First-principles data

- double perovskite Ba₂MoO₆Zn, at 8 GPa: HSE06@PBE calculated bandgap energy 4.08 eV
- Y3InN4 (space group R-3m): r2SCAN meta-GGA calculated bandgap energy 1.33 eV
- MnSnTa2O8 (space group C2/m): B3LYP calculated bandgap energy 3.31 eV
- MnO (space group I-4m2): SCAN calculated bandgap energy 0.45 eV; vs lab value: MnO (Fm-3m): band gap 3.6 eV
- Cd4SeTe3 (space group Cm), -1.2% biaxial strain in the (100) plane: HSE06@PBE calculated bandgap energy 1.12 eV
- CuAu-ordered GaP₀.₅As₀.₅, -3% equibiaxial strain in (001), other strain components zero: DFT (PBEsol) calculated bandgap energy 0.85 eV; vs lab value: unstrained GaP0.5As0.5 (alloy, F-43m): band gap 2.0 eV (300 K)
- BiScO3 (space group R3m), on the lattice of BiRuO3: HSE06 hybrid DFT calculated bandgap energy 3.90 eV
- Ga2AlInO6 (space group R3): HSE06@PBE calculated bandgap energy 4.00 eV